Calculated properties

r²SCAN gives tetragonal WO3 [P-42_1m] a volume of 13.9 A^3/atom. In the lab, WO3 (P21/c) shows a volume of 13.24 Å³/atom (diffraction).
LDA predicts that orthorhombic Ba4SeTe3 [Pmmm] (at 3 GPa) has a volume of 36.4 A^3/atom.